- SrNi₃B (Imma, no. 74): HSE06 K0 99 GPa
- Heusler Co₂MnGa (Fm3̄m, no. 225): MACE-MPA-0 (machine-learned potential) K0 171 GPa
- ScTi2As (Cmcm): MACE-MPA-0 (machine-learned potential) K0 115 GPa
- Au₂TaSe (R3̄m, no. 166): PBEsol K0 117 GPa
- PtCuGaMg (F4̄3m, no. 216): HSE06 K0 127 GPa
- MnCo₂Al₃ (P4/mmm, no. 123): PBEsol K0 175 GPa
- YGaB₂O₆ (R3̄, no. 148): PBEsol K0 171 GPa
- Fe₅Ni₆Al (Immm, no. 71): EAM (force field) K0 118 GPa
- Sc₃Ir₂Cd₃ (P6̄2m, no. 189): PBEsol K0 109 GPa
- AuHg₂GaTe₄ (I4̄, no. 82): MACE-MPA-0 (machine-learned potential) K0 38 GPa
- Pb₃Mg₂Sn₃S₈ (Cm, no. 8): PET-OMAD-S (machine-learned potential) K0 60 GPa
- ThSeF₂ (Pmmn, no. 59), on the lattice of ThSF2: r2SCAN K0 152 GPa
- Nb₃Ru₄In (R3̄m, no. 166): HSE06 K0 245 GPa
- Zr₂Se₃ (R3̄, no. 148): PET-MAD-S 1.6 (machine-learned potential) K0 65 GPa
- Ca₂GeO₄ (I4/mmm, no. 139), at 16 GPa: PET-MAD-S 1.6 (machine-learned potential) K0 218 GPa
- HfTaMn₂ (I4₁/amd, no. 141): PET-OMat-S (machine-learned potential) K0 184 GPa
- Ag₁₂In₃Sn (P4/mmm, no. 123): PBEsol K0 103 GPa
- Co₂SiGe (P2₁, no. 4), on the lattice of Ru2SiGe: PBEsol K0 41 GPa
- Al (Fm-3m): EAM (force field) K0 75 GPa; vs experimental value: bulk modulus 75.9 GPa (single crystal, from literature single-crystal elastic constants)
- FrKNaSb (P3̄m1, no. 164), on the lattice of FrRbNaSb: HSE06 K0 6 GPa
- In₅Ga₂N₇ (R3m, no. 160): SG4 K0 144 GPa
- Ru₄Pt₃ (Imm2, no. 44): PET-OMat-S (machine-learned potential) K0 269 GPa
- In₂Al₄N₃As₃ (Cm, no. 8): PET-OMAD-S (machine-learned potential) K0 95 GPa
- TiIr₅ (F4̄3m, no. 216), on the lattice of TiCo5: r2SCAN K0 895 GPa
- Mg₃Sb₂O₈ (Cmce, no. 64): PET-OMat-S (machine-learned potential) K0 95 GPa
- FePd₂Ni (P2/m, no. 10): vdW-DF-C09 K0 211 GPa
- SrMgGe₄ (P6/mmm, no. 191): r2SCAN K0 49 GPa
- Si₂₄H₅₆BiI₉N₄ (P1̄, no. 2): PBEsol K0 3 GPa
- La₂CdZnBi₂O₂ (P4̄m2, no. 115): MACE-MPA-0 (machine-learned potential) K0 45 GPa
- MgZnLa₂In₂ (Immm, no. 71): HSE06 K0 48 GPa
- CsPdO₆Cl (P312, no. 149): r2SCAN K0 64 GPa
- Mn₂Fe₃Co₃ (R3̄m, no. 166): MEAM (force field) K0 177 GPa